tetragonal CrNaTe (P4/nmm) was studied in r2SCAN+rVV10, where its theoretical band gap equals 0.40 eV.
Within r²SCAN, trigonal Sn5GaBa3H (P3m1) is found to have a theoretical band gap of 0.00 eV.
Within DD-r2SCANH with spin-orbit coupling, orthorhombic PtRb2Se2 (Immm) is found to have a theoretical band gap of 2.50 eV.
rhombohedral silver trifluoride (R-3c) was studied in r²SCAN, where its theoretical band gap equals 0.67 eV.
Within r2SCAN+rVV10, triclinic Mn3Br2Cl5 (P-1) is found to have a theoretical band gap of 0.31 eV.
monoclinic Nd2O4 (C2/m) was studied in HSE (remark: 4f levels left out), where its theoretical band gap equals 5.26 eV.
Tl2Ag2HfTe4 (C222) was studied in HSE, where its theoretical band gap equals 1.56 eV.
monoclinic CrCd2SbO6 (P2_1/c) was studied in GGA-PBE, where its theoretical band gap equals 0.30 eV.
Experiment gives AgCNO (Cmcm) an optical gap of 4.0 eV (optical). Within optB86b-vdW, orthorhombic AgCNO (Cmcm) is found to have a theoretical band gap of 1.95 eV.
Within r²SCAN, NaTlF2 (P4/mmm) is found to have a theoretical band gap of 3.01 eV.
Within HSE, triclinic samarium borate (P-1) (remark: 4f levels left out) is found to have a theoretical band gap of 6.96 eV.
Experiment gives CdO (Fm-3m) an optical gap of 2.29 eV (polycrystal, direct, Burstein-shifted, electron concentration 0.9 to 1.6e20 cm-3, photocurrent quantum yield spectra). Within HSE, wurtzite cadmium oxide is found to have a theoretical band gap of 1.11 eV.